Simulation summary

Cs2BaPb2Te4 [C2/m] was studied in GW (G0W0 from HSE06), where its calculated smallest direct gap equals 1.703 eV.

Within HSE06, Mg3CrO6 [R3] is found to have a calculated smallest direct gap of 2.038 eV and a median optical excitation energy of 3.581 eV.

Within r²SCANh, Ge2Bi2S5 [P-3m1, #164] (+2.4% biaxial strain in the (0001) plane, other dimensions held) is found to have a calculated smallest direct gap of 1.253 eV and a median optical excitation energy of 3.368 eV.

Within ωB97X, Cs5AuO2Te [P4/mmm, #123] (+1.5% uniaxial strain along [001]) is found to have a calculated smallest direct gap of 6.248 eV and a median optical excitation energy of 11.93 eV.

La2Si2O7 [C2/m] was studied in DD-r²SCANH, where its calculated smallest direct gap equals 7.766 eV.

Mg3ZnPb2S4Se2 [P1, #1] (-0.75% biaxial strain in the (001) plane) was studied in TPSSh, where its calculated smallest direct gap equals 2.653 eV.

SbGaO2Se [P4mm, #99] (-1.5% biaxial strain in the (001) plane) was studied in r²SCAN0, where its calculated smallest direct gap equals 3.575 eV and its median optical excitation energy equals 6.526 eV.

molybdenum hexafluoride [P-31m, #162] (at 1.5 GPa) was studied in LDA, where its calculated smallest direct gap equals 4.169 eV.

Within TASK, ZrTiO4 [P-421m] is found to have a calculated smallest direct gap of 3.255 eV. In experiments on ZrTiO4 (alloy, Pbcn), the band gap is 3.65 eV (diffuse reflectance at room temperature).

Within MGGAC, Ca2ZrO4 [I4/mmm] is found to have a calculated smallest direct gap of 4.183 eV.

Within HSE03, Ba2GeS3 [C2/c, #15] is found to have a calculated smallest direct gap of 2.909 eV and a median optical excitation energy of 5.284 eV.

Within BEEF-vdW, N-niobium pentoxide (-3.6% biaxial strain in the (001) plane) is found to have a calculated smallest direct gap of 2.447 eV. When unstrained Nb2O5 (orthorhombic, Pbam) is measured, the band gap is 3.5 eV.

Within LDA, PbBi2O4 [C2/m, #12] is found to have a calculated smallest direct gap of 1.321 eV.

Within mBEEF, C14H4S12 [P21, #4] (-2.4% uniaxial strain along [100], other dimensions held) is found to have a calculated smallest direct gap of 1.705 eV.

Within r²SCAN+D3(BJ), Ag2CdGeS2Se2 [Fmm2, #42] is found to have a calculated smallest direct gap of 0.535 eV.

Within GW (G0W0 from PBEsol), C4HN5 [P21/c, #14] (+0.5% uniaxial strain along [100]) is found to have a calculated smallest direct gap of 6.609 eV.